First-principles data

Nb2InC MAX phase [P63/mmc]; r2SCAN; bulk modulus B 169 GPa
ScRh5 [Cmmm], (131) surface; the study of adsorption in the RPA (on RPBE's orbitals and structures); RPA site-preference energy of CO (top minus best other site) -0.02 eV
TiTc [Pm-3m], (221) surface; r2SCAN; work function φ 4.04 eV
ScGeO [P4/nmm, #129], (001) face; r2SCAN; E_surf 1.06 J/m²
LaCo2Si2 [P2_1/c, #14]; r2SCAN; bulk modulus B 129 GPa
potassium aluminium tungstate [P-3m1, #164]; DD-r2SCANH with spin-orbit coupling; DD-r2SCANH minimum direct gap minus fundamental gap 0.00 eV
Ca5Mg4(AsO4)6 [I4_122, #98]; HSE06; calculated smallest direct gap 5.25 eV
PbMg3Ti4O12 [R-3, #148]; r2SCAN; mass density 4.65 g/cc
In5Al7S18 [P1, #1]; HSE06; calculated smallest direct gap 3.60 eV; mass density 3.14 g/cc; decomposition energy ΔEd (compound minus competing phases) 4 meV per atom
Cd4Ge3SiP8 [P-4, #81]; r2SCAN; E_f -0.20 eV/atom
LaCuO2 [P6_3/mmc, #194]; r2SCAN; calculated bandgap 2.75 eV
vanadyl arsenate [P2_1/c, #14]; an optimally tuned hybrid with spin-orbit coupling; calculated bandgap 4.79 eV
Y5GaS4 [I4/m], (110) surface; r2SCAN; work function φ 2.29 eV
Ta2FeOsAl2 [C2/m, #12], (40-1) face; r2SCAN; E_surf 2.62 J/m²
MnTa15O41 [C2]; r2SCAN (remark: the magnetic order is undecided); net spin moment 0.00 μB/atom
LiCu3 [Pmmn, #59], (001) face; r2SCAN; E_surf 1.10 J/m²
Li3CuGa4Si8O24 [C2, #5]; HSE06; calculated band gap with SOC 3.41 eV; mass density 3.92 g/cc; decomposition energy ΔEd (compound minus competing phases) 56 meV per atom
RbHf3NbN5 [R3m]; r2SCAN; bulk modulus B 181 GPa
CuInMo2O8 [C2/m, #12]; r2SCAN; E_f -1.83 eV/atom
MnN [P63/mmc]; r2SCAN; shear modulus 67 GPa; elastic modulus (E) 180 GPa
SrCuMg30O32 [P4/mmm, #123]; r2SCAN+U (on a learned potential's structures, which DFT didn't relax again where its forces were small, with any size correction from that potential's own relaxations); oxygen vacancy migration energy for three-dimensional diffusion 2.25 eV
CsWS3 [C2/m, #12]; G0W0 with spin-orbit coupling; calculated bandgap 2.42 eV
Mg8Hf3BiN2 [P-3m1, #164]; PBEsol; bulk modulus B 59 GPa
ilmenite silver antimonate [R-3, #148]; r2SCAN; volume per atom 13.8 Å^3/atom; vs experimental value: AgSbO3 (Fd-3m): volume 13.44 Å³/atom (298 K, diffraction)